According to the study of a defect (r²SCAN+rVV10, against HSE06's band edges), interstitial phosphorus in Ga7Te10 (R32) has a defect formation energy at mid-gap under the most favorable growth conditions of 1.67 eV and an interstitial formation energy at mid-gap (elemental reference) of 1.31 eV.
According to DFT (r2SCAN), Nb4ZrCu8Y3Sr8O32 (Cm) has an atomic volume of 12.4 Å³/atom.
At the r²SCAN+rVV10 level, MnMgTe2 (P-3m1) shows a ⟨γ⟩_Wulff of 0.52 J/m^2, a relative area of the most exposed facet family in the Wulff construction of 38 %, an ECS flatness of 1, an elongation ratio of the Wulff shape of 1.024, an equilibrium morphology sphericity of 0.95 and an energy of formation of a 5 nm nanocrystal of -0.651 eV per atom.
According to HSE06, as a correction to r²SCAN+rVV10, AlCuSeS (110) (I2_12_12_1) has an ionization energy (HSE06) of 6.19 eV and a depth of the HSE06 conduction band minimum below the vacuum level of 3.43 eV.
According to an estimate of Ce³⁺'s light (r²SCAN+U ΔSCF and a learned potential's force constants), Ca2SiSe4 (Pnma) has a predicted Stokes shift ΔS of the Ce³⁺ activator of 0.32 eV and an estimated FWHM of each of the two Ce³⁺ emission bands at 300 K of 218 meV.
According to DFT (r2SCAN), InRh2Te (P2_1/c) has a bulk modulus B of 123 GPa.
According to r²SCAN+rVV10, Y3GeSe2 (001) (Immm) has an E_vac − EF of 2.58 eV.
According to DFT (r2SCAN), BaSb2O7B2 (P6_3/m) has a total magnetic moment per atom of 0.00 Bohr magnetons per atom.
At the DFT (r2SCAN) level, Al7Cu5U (Imm2) shows a ρ of 6.45 g cm⁻³, a decomposition energy ΔEd (compound minus competing phases) of 1 meV per atom, a cohesive energy per atom of 4.15 eV per atom and a total density of states (TDOS) at EF of 0.33 per eV per atom.
At the r²SCAN+rVV10 level, Pd3Mo (R-3m) shows an atomic volume of 14.8 Å³/atom.
According to r²SCAN+U, a (010) slab of huanzalaite (magnesium tungstate) has a surface energy of 0.67 J/m^2.
According to r²SCAN+rVV10, CaZrNi2As2 (P63/mmc) has a ρ of 6.36 g cm⁻³, a decomposition energy ΔEd (compound minus competing phases) of -8 meV per atom, a cohesive energy per atom of 4.99 eV per atom and a total density of states (TDOS) at EF of 0.35 per eV per atom.
According to r²SCAN+rVV10, rock-salt CaS (Fm-3m) has a ΔHf of -2.48 eV per atom. Experimentally, CaS (Fm-3m) has a formation enthalpy of -482 kJ/mol (cubic).
At the DFT (r2SCAN) level, Ir3Ba4O10 (P2_1/c) shows an elongation ratio of the Wulff shape of 1.06, an ECS flatness of 1.19, a relative area of the most exposed facet family in the Wulff construction of 24 %, a ⟨γ⟩_Wulff of 0.808 J/m^2, an energy of formation of a 5 nm nanocrystal of -1.872 eV per atom and an equilibrium morphology sphericity of 0.92.
At the DFT (r2SCAN) level, Al8Sr3 (Immm) shows a total magnetic moment per atom of 0.00 Bohr magnetons per atom.
According to DFT (LDA), HfTa3C4 (Pm-3m) has a modulus of elasticity in shear of 237 GPa and an elastic modulus (E) of 575 GPa.
According to hybrid DFT (HSE06), beta-silver molybdate has a calculated electronic band gap of 3.59 eV. When it is measured, the optical gap is 3.38 eV (the highest of five samples, the lowest being 3.30 eV, at an unstated temperature, by diffuse reflectance, on a powder).
At the DFT (r2SCAN) level, NbMnSe5 (P2_1/m) shows a modulus of elasticity in shear of 16 GPa and an elastic modulus (E) of 39 GPa.
At the DFT (r2SCAN) level, SnAgY (P-62m) shows a mean energy for a set of vacant lattice sites of 1.50 eV.
According to r²SCAN+rVV10, WCd3Hg8Te12 (011) (P1) (remark: perhaps lowered by a distortion) has a surface energy of 0.29 J/m^2.
At the DFT (r2SCAN) level, a neutral missing magnesium atom in Au3Mg2Ba (Cmcm) shows a total magnetic moment difference (cell with one vacancy minus perfect cell) of 0.00 μB.
According to hybrid DFT (HSE06), Nb4Ta4CuAg7O24 (I4mm) has an atomic volume of 12.5 Å³/atom.
According to DFT (r2SCAN), CdRh2La2 (P4/mbm) has an atomic volume of 23.3 Å³/atom.
According to DFT (r2SCAN), the (30-31) surface of Ti3Se4 (P63/m) (slab: large) has an Ead of H using r²SCAN of -0.40 eV, an Ead of N using r²SCAN of -0.89 eV and a hydrogen adsorption energy minus nitrogen adsorption energy with the r2SCAN meta-GGA functional of 0.494 eV.